First-principles data

Compound & Symmetry & System & experiment & Theory & Remark & Result \\
\hline
smithsonite (ZnCO3) & - & - & - & GLLB-SC & - & hole effective mass m_h* harmonically averaged over directions 2.108 m0 \\
Ga6P5As & No. 156 & - & - & PBE+D3 & - & hole effective mass m_h* harmonically averaged over directions 0.203 m0 \\
MgS & No. 186 & -0.75% equibiaxial strain in (11-20) & - & DFT-PBEsol & - & hole effective mass m_h* harmonically averaged over directions 0.699 m0; E_strain 0.597 meV per atom; half-trace of the in-plane stress tensor (compression negative) -0.558 GPa \\
α-SnSe & No. 62 & uniaxially strained by +1.5% along [100] & unstrained SnSe (orthorhombic Pnma (layered, black-phosphorus-like)): hole mass 0.2 m_e (Shubnikov-de Haas oscillations) & LAK & doubtful & hole effective mass m_h* harmonically averaged over directions 0.247 m0 \\
Pb3ZrTi2O9 & No. 25 & +1% equibiaxial strain in (010) & - & vdW-DF-C09 & - & hole effective mass m_h* harmonically averaged over directions 0.484 m0; E_strain 1.675 meV per atom; half-trace of the in-plane stress tensor (compression negative) 2.035 GPa \\
Rb2PbO3 & Cmcm & - & - & DFT-PBE & doubtful & hole effective mass m_h* harmonically averaged over directions 2.382 m0 \\
ordered Ge1.5Si1.5N4 & No. 146 & - & - & revTPSS & doubtful & hole effective mass m_h* harmonically averaged over directions 1.323 m0 \\
In2Ga3AlN6 & No. 8 & +1.5% (100) biaxial strain, out-of-plane dimension fixed & - & DFT-PBEsol & - & hole effective mass m_h* harmonically averaged over directions 0.268 m0; E_strain 6.514 meV per atom; half-trace of the in-plane stress tensor (compression negative) 5.550 GPa \\
Ga2Al2P3As & No. 6 & +3.6% equibiaxial strain in (100) & - & DFT (LDA) & - & hole effective mass m_h* harmonically averaged over directions 0.203 m0 \\
GaAl2B3As6 & P3m1 & - & - & DFT (r2SCAN) & - & hole effective mass m_h* harmonically averaged over directions 0.255 m0 \\
rock-salt AgBr & Fm-3m & - & hole mass 1.11 m_e (weighted average) & DFT (LDA) & - & hole effective mass m_h* harmonically averaged over directions 0.531 m0 \\
CdS & P63mc & - & CdS (wurtzite, zincblende): hole mass 0.8 m_e (300 K) & DFT-PBEsol & - & hole effective mass m_h* harmonically averaged over directions 0.287 m0 \\